Calculated properties

SCAN+rVV10 predicts that KNaC$_{2}$ (potassium sodium carbide) (Pnma) (remark: doubtful) has an electron band mass of 1.41 m_0.
HSE06 predicts that intermetallic Ru$_{3}$Sn$_{7}$ (Im$\bar{3}$m) (remark: doubtful) has a calculated largest gap near E$_{F}$ of 0.231 eV. Experimentally, it has a band gap of 0 eV (metallic, no gap).
r2SCAN gives the (010) surface plane of InGaTe$_{3}$ (indium gallium telluride) (Cc) (slab thickness = 19.2 Å) a surface energy of 0.29 J m⁻².
r2SCAN gives the (100) surface of CuCd2InS4 (I-42m) (14.1 Å film) a surface energy of 1.01 J m⁻².
PBEsol gives the (101) surface of MgZr4Rh5 (P4/mmm) (12.7 Å film) a workfunction of 3.69 eV.
HSE06+D3 gives 3R-Lu$_{2}$CCl$_{2}$ a unit cell dimension a of 3.604 Å, a unit-cell edge length c of 27.64 Å, a ρ of 6.934 g/cm^3, a mean nearest-neighbor separation of 2.552 Å and an average spacing between adjacent layers of 9.214 Å. In experiments on Lu2CCl2 (R-3m), a = 3.602, c = 27.16 Å (3R).
MS1 predicts that a slab model of the (110) surface of intermetallic Mg$_{4}$In$_{3}$Ga$_{2}$ (~8 Å thick, indexed on the ordered crystal's axes, outermost In replaced by Cd) has a near-Fermi-level density of states (DOS, window half-width ≈ 0.2 eV) of 0.367 states/eV per atom.
r2SCAN+rVV10 predicts that beryllium substituting for platinum (Be$_{Pt}$) in PtCoO$_{2}$ (platinum cobalt oxide) (R$\bar{3}$m) (substitution level 1/7) has a ΔE$_{sub}$ of -0.85 eV.